DFT results

crystal & symmetry & case & theory & remark & electron affinity (semilocal DFT) [eV] & ionisation potential from a semi-local functional [eV] & lab value \\
\hline
monoclinic LaCrO₄ (lanthanum chromate(V)) & P2₁/c, #14 & (001)-oriented surface & r²SCAN+rVV10 & - & 4.79 & 5.11 & - \\
hexagonal Sr₃SbBO₃ & P6₃/mmc, #194 & (112̄8)-oriented surface & r²SCAN+rVV10 & about 1.3 eV less on a face of like energy & 1.42 & 3.98 & - \\
Cu3NbTe2Se2 & Cmm2 & (110) surface & r²SCAN+rVV10 & - & 3.40 & 4.48 & - \\
orthorhombic MoSb₂O₆ & Fmm2, #42 & (100)-oriented surface & r²SCAN+rVV10 & a learned potential puts a cut that couldn't be used 0.05 J/m² lower & 4.72 & 6.99 & - \\
monoclinic Ca₂DyRuO₆ & C2/m, #12 & (111)-oriented surface & r²SCAN+rVV10 & about 0.8 eV less on a face of like energy; 4f levels left out & 4.22 & 5.35 & - \\
monoclinic Ge₂P₂S₆ & Pc, #7 & (010)-oriented surface & r²SCAN+rVV10 & - & 3.76 & 6.11 & - \\
Cd4Te3Se & Pmm2 & (010) surface & r²SCAN+rVV10 & - & 4.55 & 5.53 & - \\
Y2O2Te & I4/mmm & (001) surface & r²SCAN+rVV10 & - & 4.77 & 6.20 & - \\
4H-gallium selenide & - & (0001)-oriented surface & r²SCAN+rVV10 & - & 3.84 & 5.11 & GaSe (P-6m2): ionisation energy 5.4 eV (ultraviolet photoemission in ultrahigh vacuum); GaSe (phase not stated): electron affinity 3.35 eV \\
orthorhombic TaSbO₄ & Pbcn, #60 & (110)-oriented surface & r²SCAN+rVV10 & the crystal distorts in a learned potential & 3.47 & 6.01 & - \\
rhombohedral Y₂CS & R3̄m, #166 & (101̄4)-oriented surface & r2SCAN meta-GGA & - & 3.50 & 3.63 & - \\
tetragonal Hf₂ZrGeO₈ & I4̄2m, #121 & (001)-oriented surface & r2SCAN meta-GGA & - & 3.16 & 8.01 & - \\